Computed values

PET-OMAD-S (machine-learned potential) gives Cu3SbTe4 (space group P-43m) (remark: without LO-TO splitting) an ω_max(Γ) of 166 1/cm.
PET-OMAD-S (machine-learned potential) predicts that TaSi2C3 (space group I-4m2) (remark: without LO-TO splitting) has an ω_max(Γ) of 804 1/cm.
r2SCAN meta-GGA gives AlCu2Ni (space group F-43m) (remark: without LO-TO splitting) an ω_max(Γ) of 319 1/cm.
DFT (PBEsol) gives Be2C (space group Fm-3m) ((001) plane strained biaxially by +3%) (remark: without LO-TO splitting) an ω_max(Γ) of 722 1/cm.
PET-OMAD-S (machine-learned potential) gives Pt2Ga3 (space group P-3m1) (remark: without LO-TO splitting) an ω_max(Γ) of 215 1/cm.
DFT (PBEsol) predicts that As2Fe (space group Pnnm) (remark: without LO-TO splitting) has an ω_max(Γ) of 342 1/cm.
DFT (PBEsol) predicts that Al2C2HfW3 (space group P3m1) (remark: without LO-TO splitting) has an ω_max(Γ) of 694 1/cm.
PET-OMAD-S (machine-learned potential) predicts that rock-salt CZr (space group Fm-3m) (at a pressure of 1.5 GPa) (remark: doubtful: the result may have an error that comes from the set-up or the analysis; without LO-TO splitting) has an ω_max(Γ) of 404 1/cm. Experimentally, CZr (Fm-3m) at ambient pressure has a zone-centre TO phonon of 13 THz (zone-centre optical mode, TO and LO not distinguished).
PET-OMAD-S (machine-learned potential) predicts that β-AlCo (remark: without LO-TO splitting) has an ω_max(Γ) of 336 1/cm.
EDIP (force field) gives 2H-CSi ((10-10) plane strained biaxially by -0.75%) (remark: without LO-TO splitting) an ω_max(Γ) of 1100 1/cm. Experimentally, unstrained CSi (3C (zinc blende), F-43m) has a highest zone-centre phonon of 797.5 cm⁻¹ (292 K, FTIR reflectance).
MACE-MPA-0 (machine-learned potential) predicts that TiAgAl2 (space group P4/mmm) (remark: without LO-TO splitting) has an ω_max(Γ) of 304 1/cm.
DFT (PBE) predicts that rock-salt RbCl (space group Fm-3m) (at 2 GPa) (remark: without LO-TO splitting) has an ω_max(Γ) of 132 1/cm. Experimentally, RbCl (Fm-3m) has a highest zone-centre phonon of 118 cm⁻¹ (film, far-infrared transmission).
EAM (force field) predicts that AlCuPt (space group P3m1) (remark: doubtful: it relaxed to a cell whose proportions differ from the given one's by over 8%; without LO-TO splitting) has an ω_max(Γ) of 281 1/cm.
DFT (PBEsol) gives wurtzite SZn ((0001) plane strained biaxially by +2.25%) (remark: without LO-TO splitting) an ω_max(Γ) of 332 1/cm. Experiment gives unstrained SZn (F-43m) a highest zone-centre phonon of 278 cm⁻¹ (at 16 K, by Raman scattering).
DFT (PBE) gives delafossite CuInO2 (space group R-3m) (remark: without LO-TO splitting) an ω_max(Γ) of 626 1/cm. Experimentally, CuInO2 (R-3m) has a highest zone-centre phonon of 678 cm⁻¹ (3-layer polytype, powder, Raman).
DFT (PBEsol) gives ordered Mg0.5Cd0.5S (space group P3m1) (uniaxial strain ε = +1.5% along [0001]) (remark: without LO-TO splitting) an ω_max(Γ) of 326 1/cm.